Calculated properties

Calculations on orthorhombic BaPb (No. 63) (unit cell chosen so that c < a < b) with RPBE yield a lattice parameter a of 5.465 Å, a unit-cell edge length b of 13.113 Å and a lattice parameter c of 4.971 Å. Measurements on BaPb (Cmcm) find a = 5.29, b = 12.6, c = 4.78 Å (on the paper's own axes).
With PBEsol, we obtain for anatase TiO2 with 1 Bi for Ti and 1 interstitial H in 8 formula units (lowest arrangement found, stress-free, space group P1, the ideal anatase cell's axes a ≤ b) (remark: not checked against measurements) a lattice parameter a of 3.760 Å, a cell parameter along the b axis of 3.769 Å, a lattice parameter c of 10.327 Å, a cell volume per formula unit of 36.58 Å^3 and a max. cell-angle deviation from 90° of 0.9 deg.